DFT results

crystal & space group & measured & method & remark & volume [Å³/atom] \\
\hline
VCoSi & F$\bar{4}$3m & VCoSi (Pnma): volume = 12.23 Å³/atom (293 K, diffraction) & r2SCAN & - & 13.0 \\
AuAsO$_{4}$ & C2/c & - & PBE & - & 16.6 \\
TaNbO5 & P2/m & - & MACE-MPA-0 (machine-learned potential) & doubtful: it relaxed to a cell whose proportions differ from the given one's by over 8% & 17.5 \\
YAl$_{3}$P$_{2}$N$_{2}$ & Cm & - & PBEsol & - & 16.2 \\